First-principles data

At the revTPSS level, La2MgTiO6 (P21/c) shows an enthalpy of formation of -3.34 eV per atom. According to revPBE, orthorhombic YFeO3 (Pnma) has an enthalpy of formation of -2.28 eV per atom. At the r2SCAN+D4 level, monoclinic Sn2P2Se6 (P21/c) shows an enthalpy of formation of -0.29 eV per atom. At the HSEsol level, tetragonal CeB4 (P4/mbm) shows an enthalpy of formation of -0.64 eV per atom. According to MS2, K2Cd(CN)4 (Fd-3m) has an enthalpy of formation of -0.04 eV per atom. According to r2SCAN+D4, AlTa4C3 MAX phase has an enthalpy of formation of -0.59 eV per atom. At the HSE06+D3 level, L21 SnZrPd2 shows an enthalpy of formation of -0.99 eV per atom. At the RPBE level, trigonal Bi2Cs3I6Cl3 (P-3m1) (remark: it relaxed far from the starting structure) shows an enthalpy of formation of -1.14 eV per atom. At the LAK level, MgCu2-type V2Zr shows an enthalpy of formation of 0.02 eV per atom. Measurements on TaKO3 (Pm-3m) find a formation enthalpy of -1408 kJ/mol (perovskite, powder, calorimetry). At the LAK level, cubic perovskite TaKO3 shows an enthalpy of formation of -3.01 eV per atom. Experiment gives NaNO2 (Imm2) a formation enthalpy of -358.7 kJ/mol (298 K). At the r2SCAN+D4 level, NaNO2 (Imm2) shows an enthalpy of formation of -0.96 eV per atom. Experiment gives WSi2 (I4/mmm) a formation enthalpy of -22.168 kcal/mol, or -0.32043 eV/atom (298 K). According to DFT-PBE, tetragonal WSi2 (I4/mmm) has an enthalpy of formation of -0.34 eV per atom.